beta-Bi2Mo2O9: calculated and measured properties

Band gap
- calculated, vdW-DF2: 2.77 eV
- calculated, DFT (PBEsol): 2.60 eV
- calculated, RPBE: 3.05 eV
- calculated, rev-vdW-DF2: 2.64 eV
- calculated, r2SCAN meta-GGA: 3.03 eV
- calculated, DFT-LDA: 2.43 eV
- calculated, vdW-DF3-opt2: 2.61 eV
- calculated, optB88-vdW: 2.66 eV
- calculated, revTPSS: 2.70 eV
- calculated, rVV10: 2.59 eV
- calculated, HSE06 hybrid DFT: 4.01 eV
- calculated, DFT (PBE): 2.82 eV
- calculated, vdW-DF-cx: 2.59 eV
- calculated, PBE0: 4.71 eV
- measured: 2.7 eV (optical gap, direct transition assumed, diffuse reflectance Tauc plot)

Volume
- calculated, DFT-LDA: 14 Å³/atom
- calculated, SCAN: 14.73 Å³/atom
- calculated, DFT (PBE): 15.51 Å³/atom
- calculated, r²SCAN+rVV10: 14.52 Å³/atom
- calculated, PBE+U: 15.51 Å³/atom
- calculated, vdW-DF3-opt2: 14.79 Å³/atom
- calculated, PBE0: 15.08 Å³/atom
- calculated, LAK: 15.36 Å³/atom
- calculated, revPBE: 16.36 Å³/atom
- calculated, DFT (PBEsol): 14.63 Å³/atom
- calculated, B3LYP: 15.78 Å³/atom
- calculated, HSE06 hybrid DFT: 15.11 Å³/atom
- calculated, r2SCAN meta-GGA: 14.84 Å³/atom
- calculated, optB88-vdW: 14.99 Å³/atom
- measured: 14.81 Å³/atom (diffraction)

Static dielectric constant
- calculated, RPBE: 38.8
- calculated, r²SCAN+rVV10: 30.7
- calculated, BLYP: 41.2
- calculated, DFT-LDA: 26.4
- calculated, DFT (PBE): 41.2
- calculated, HSE06 hybrid DFT: 37.7
- calculated, r²SCAN+D4: 34.3
- measured: 38 (ceramic, at microwave frequency)